Calculated properties

| crystal | space group | theory | ΔE_f [eV per atom] | experimental value |
|---|---|---|---|---|
| AgAlMg₂S₄ | No. 121 | r2SCAN+rVV10 | -1.27 | - |
| chalcopyrite AlLiTe₂ | - | DFT (r2SCAN) | -0.85 | - |
| LiNbO3-type MgO₃Ti | - | DFT (r2SCAN) | -3.24 | MgO3Ti (geikielite, rhombohedral, R-3): formation enthalpy -1573 kJ/mol (298 K) |
| TiPd3In | C2/c | DFT (r2SCAN) | -0.61 | - |
| Ru₅Si₃Zr₂ | No. 166 | DFT (r2SCAN) | -0.75 | - |
| Mg2NiO3 | C2/m | r2SCAN+U+rVV10 | -2.45 | - |
| Hf₂Ni₇ | No. 12 | DFT (r2SCAN) | -0.43 | formation enthalpy -396.9 kJ/mol (298 K, direct synthesis calorimetry) |
| LTA-type zeolite O₂Si | - | DFT (r2SCAN) | -3.00 | O2Si (α-quartz, P3121): formation enthalpy -217 kcal/mol |
| OSeTh | No. 129 | r2SCAN+D4 | -3.27 | - |
| Ag₆Au₅ | No. 12 | r2SCAN+rVV10 | -0.01 | - |
| PbTi₄ | No. 87 | DFT (r2SCAN) | -0.12 | PbTi4 (alloy, P63/mmc): formation enthalpy -83 kJ/mol, or -0.172 eV/atom (high-temperature direct synthesis calorimetry) |
| Co₃Ge₅Sc₂ | No. 36 | DFT (PBEsol) | -0.59 | - |
| beta-Cl₂Mg | No. 164 | r2SCAN+rVV10 | -2.23 | Cl2Mg (chloromagnesite, R-3m): formation enthalpy -641.62 kJ/mol (298 K) |
| AsO₄Tl₃ | No. 173 | DFT (r2SCAN) | -1.19 | - |
| Bi₃S₆Sb | No. 11 | hybrid DFT (HSE06) | -0.33 | - |
| CaCu3Mn3RuO12 | R-3 | DFT (r2SCAN) | -1.67 | - |